Computed values

| crystal | symmetry | case | observed | method | remark | top optical phonon [cm⁻¹] |
|---|---|---|---|---|---|---|
| AgIO4 | I-42m, no. 121 | -0.5% biaxial strain parallel to (001) | - | vdW-DF-C09 | without LO-TO splitting | 662 |
| As2Mg2Sr | P-3m1, no. 164 | - | - | GGA-PBE | without LO-TO splitting | 262 |
| La2NiO6Si | P4/mmm, no. 123 | - | - | GGA-PBEsol | not the ground state; without LO-TO splitting | 798 |
| PbS2Sn | P4/nmm, no. 129 | - | - | PET-OMAD-S (machine-learned potential) | without LO-TO splitting | 202 |
| AlCuPt2 | P4/mmm, no. 123 | uniaxial strain ε = +1.2% along [001] | - | DFT-LDA | without LO-TO splitting | 269 |
| NbO10TaV2 | P4, no. 75 | - | - | PET-OMAD-S (machine-learned potential) | without LO-TO splitting | 976 |
| AuSiAs | F-43m | on the lattice of NiSiAs | - | GGA-PBEsol | without LO-TO splitting | 325 |
| NbW2Al | Fm-3m | - | - | SevenNet-l3i5 (machine-learned potential) | without LO-TO splitting | 331 |
| Fe2Pt3Ni3 | Pmmm | - | - | EAM (force field) | without LO-TO splitting | 267 |
| Ga4TeSe3 | P3m1 | -1.2% uniaxial strain along [11-20] | - | PBE+D3(BJ) | without LO-TO splitting | 304 |
| CsI2Rb | P-3m1, no. 164 | same cell size and shape as CsRbBr2 | - | MACE-MPA-0 (machine-learned potential) | without LO-TO splitting | 95 |
| rutile GeO2 | P42/mnm | +0.8% uniaxial strain along [100] | unstrained GeO2 (rutile-type, P42/mnm): highest zone-centre phonon 873 cm⁻¹ (300 K, micro-Raman spectroscopy) | GGA-PBE | without LO-TO splitting | 782 |
| PtSiTi | Pnma, no. 62 | same cell size and shape as ZrPtSi | - | PET-MAD-S 1.6 (machine-learned potential) | without LO-TO splitting | 382 |
| W6PtAl | Pm-3 | - | - | PET-OMAD-S (machine-learned potential) | without LO-TO splitting | 336 |
| Na2Al2SiSn | P4mm | - | - | PET-OMat-S (machine-learned potential) | without LO-TO splitting | 323 |
| HfO8Si2Zr | I-4m2, no. 119 | 3 GPa | HfO8Si2Zr (alloy, I41/amd) at ambient pressure: highest zone-centre phonon 1014 cm⁻¹ (Raman spectroscopy) | MACE-MPA-0 (machine-learned potential) | without LO-TO splitting | 978 |
| Mo3Al5 | Pmmm | - | - | MACE-MPA-0 (machine-learned potential) | doubtful: it relaxed to a cell whose proportions differ from the given one's by over 8%; without LO-TO splitting | 364 |
| Ge2SSe | Pmn2_1, no. 31 | - | - | r²SCAN+rVV10 | without LO-TO splitting | 316 |
| K3SbBi2O9 | P4/mmm | - | - | PET-OMat-S (machine-learned potential) | without LO-TO splitting | 600 |
| HfO3Sr | R3m, no. 160 | 10 GPa | - | GGA-PBEsol | without LO-TO splitting | 672 |
| B1 TeYb | - | - | zone-centre TO phonon 98 cm⁻¹ (IR) | MS2 | without LO-TO splitting | 109 |
| GeN2Zn | R3m, no. 160 | +1.6% (0001) biaxial strain, out-of-plane dimension fixed | unstrained GeN2Zn (Pna21): highest zone-centre phonon 785.9 cm⁻¹ (single crystal, polarized micro-Raman) | PET-MAD-S 1.6 (machine-learned potential) | without LO-TO splitting | 783 |
| δ-NTi | - | - | - | r²SCAN | without LO-TO splitting | 520 |
| AlMo3 | Fm-3m, no. 225 | - | - | EAM (force field) | without LO-TO splitting | 270 |